RbTi<sub>2</sub>P<sub>3</sub>O<sub>12</sub> (space group R-3c) by optB86b-vdW, Reuss's bound, as under hydrostatic pressure -> bulk modulus 114 GPa; vs observed: bulk modulus 104 GPa (R-3c, single crystal, high-pressure single-crystal XRD)
rock-salt SrO (space group Fm-3m) by PBE0 (remark: without LO-TO splitting) -> top optical phonon 209 cm-1; vs observed: highest zone-centre phonon 227 cm⁻¹ (infrared dielectric response)
Cr2GaC (space group P63/mmc) by revPBE -> energy of formation -0.1 eV/atom
AlOCl (space group Pmmn) by r²SCAN -> cohesive energy 5.20 eV per atom
Fe<sub>2</sub>Ge<sub>3</sub> (space group P-4c2) by GGA-PBEsol -> spin moment of Fe 0.00 μB
Fe3Si (space group Fm-3m) by optB88-vdW -> spin moment of Fe 2.51 μB; vs observed: ordered moment 2.4 μB (for Fe)
AlTi<sub>2</sub>C MAX phase (space group P6<sub>3</sub>/mmc) by HSE -> energy of formation -0.8 eV/atom
NaCl-type KBr by r²SCAN0 -> highest phonon at Γ with LO-TO splitting 164 cm⁻¹, LO phonon at Γ 164 cm⁻¹; vs observed: zone-centre LO phonon 165 cm⁻¹ (infrared reflectivity oscillator fit)